Calculated properties

GGA-PBEsol predicts that AlCo2Fe [P4/mmm, tetragonal] has a ΔEf of -0.3 eV per atom. Experiment gives AlCo2Fe (alloy, Pm-3m) a formation enthalpy of -90 kJ/mol (298 K, high-temperature direct synthesis calorimetry).